Formula	Space group	System	Method	Volume [Å³/atom]	measured
AgIn5Se8	P-42m, No. 111	-	DFT (r2SCAN)	29.1	volume 27.86 Å³/atom (diffraction)
YInCu	I4mm, No. 107	-	DFT (r2SCAN)	21.0	-
SrAg2GeS4	I222, No. 23	-	DFT (PBEsol)	21.7	-
Hf2Zr2Se7Te	Pm, No. 6	-	rVV10	26.7	-
SnGeSeTe	P21/m	+2% uniaxial strain along [010]	DFT (LDA)	26.6	-
NiAs-type NbS	P63/mmc, No. 194	-	DFT (LDA)	14.9	volume 15.42 Å³/atom (diffraction)
Na2LiTaS4	P-42m, No. 111	+1% uniaxial strain along [100]	DFT (r2SCAN)	36.4	-
Pd4GeSi	P4/mmm, No. 123	-	hybrid DFT (HSE06)	15.8	-
ScZrV2Bi2	I4mm, No. 107	-	hybrid DFT (HSE06)	20.3	-
MgCdPbZnSe4	I-4, No. 82	-	PET-OMAD-S+D3(BJ) (machine-learned potential)	27.3	-
MgPt2Zn3	P6/mmm, No. 191	-	r2SCAN+rVV10	16.0	-
MgCd2S3	P3m1, No. 156	-3% biaxial strain in the (0001) plane	DFT (LDA)	22.6	-